First-principles data

Crystal & Symmetry & Functional & Result & expt. \\
\hline
ilmenite (ferrous titanate) & - & AM05 & compression modulus 197 GPa & bulk modulus 177 GPa (ilmenite, K' fixed at 4, high-pressure X-ray diffraction) \\
tetragonal barium gadolinium niobate & I4/m & revPBE+D3 & low-frequency dielectric constant 50 & static permittivity 40 (Hakki-Coleman resonator) \\